LaPdSbO₆ in No. 149 | r²SCAN+rVV10 | theoretical minimum direct energy gap: 2.25 eV
NaSnTeI in No. 123 | HSE06 | theoretical minimum direct energy gap: 0.58 eV
NbSeBr in R3m | HSE06 | theoretical minimum direct energy gap: 1.20 eV
Cs₂AgAuCl₆ in No. 127 | HSE06 | theoretical minimum direct energy gap: 1.70 eV
RbPtCrF₆ in No. 216 | r²SCAN+U | theoretical minimum direct energy gap: 2.34 eV
CuAlSnSe₄ in No. 82 | HSE06 | theoretical minimum direct energy gap: 1.59 eV
RuSi₄P₄ in No. 9 | HSE06 | theoretical minimum direct energy gap: 2.15 eV
Ca₂(CN₂)Cl₂ in No. 12 | r2SCAN | theoretical minimum direct energy gap: 5.18 eV
CuNbBr₆ in No. 148 | HSE06 | theoretical minimum direct energy gap: 1.40 eV
LuAuO₂ in No. 166 | HSE06 | theoretical minimum direct energy gap: 3.51 eV
HPO3 in C2221 | r²SCAN+D4 | theoretical minimum direct energy gap: 7.06 eV
WO₃ in No. 183 | r2SCAN | theoretical minimum direct energy gap: 2.73 eV [lab value: WO3 (P21/c): smallest direct gap = 3.5 eV (direct optical gap, photoelectrochemical)]
SnP₂S₆ in No. 146 | HSE06 | theoretical minimum direct energy gap: 2.22 eV
RbCrHfF₇ in No. 38 | r²SCAN+U | theoretical minimum direct energy gap: 2.14 eV
Rb₂PdCl₅ in No. 139 | HSEsol | theoretical minimum direct energy gap: 0.81 eV | density ρ: 3.18 g/cc | energy relative to the most stable decomposition products: 19 meV per atom
Lu₂O₂Se in No. 164 | HSE06 | theoretical minimum direct energy gap: 3.17 eV
Ba₃P₁₄ in No. 6 | HSE06 | theoretical minimum direct energy gap: 1.36 eV
NaLaS₂ in No. 186 | HSE06 | theoretical minimum direct energy gap: 3.73 eV
CuAuI₄ in No. 13 | HSE06 | theoretical minimum direct energy gap: 0.59 eV | density ρ: 5.22 g/cc | energy relative to the most stable decomposition products: 21 meV per atom
CsLiFeS₂ in No. 12 | r2SCAN | theoretical minimum direct energy gap: 0.43 eV
Li₃Fe₅S₈ in No. 81 | r²SCAN+rVV10 | theoretical minimum direct energy gap: 0.28 eV
BaCu₂Se₂ in No. 139 | r²SCANh | theoretical minimum direct energy gap: 1.23 eV | density ρ: 6.51 g/cc | energy relative to the most stable decomposition products: 26 meV per atom [lab value: BaCu2Se2 (Pnma): band gap = 1.63 eV (diffuse reflectance)]
Mg₂Sn₂SbP₃ in No. 5 | r²SCANh | theoretical minimum direct energy gap: 1.69 eV | density ρ: 3.86 g/cc | energy relative to the most stable decomposition products: 49 meV per atom
cubic K₂LiAlF₆ | PBE0 | theoretical minimum direct energy gap: 10.79 eV | density ρ: 3.07 g/cc | energy relative to the most stable decomposition products: -22 meV per atom [lab value: K2LiAlF6 (high-temperature form, P3m1): density = 2.996 g/cm³ (single crystal, directly measured density)]